First-principles data

[rev-vdW-DF2] Sn₂SbTe (space group #123): volume = 30.5 Å³ per atom
[r2SCAN meta-GGA] Pd₁₂P₂H₅ (space group #25): volume = 11.7 Å³ per atom
[r2SCAN+rVV10] orthorhombic SiS2 (space group Ibam): volume = 24.3 Å³ per atom [experiment: volume = 24.96 Å³/atom (diffraction)]
[r2SCAN+rVV10] Li2TlBi (space group Fm-3m): volume = 22.4 Å³ per atom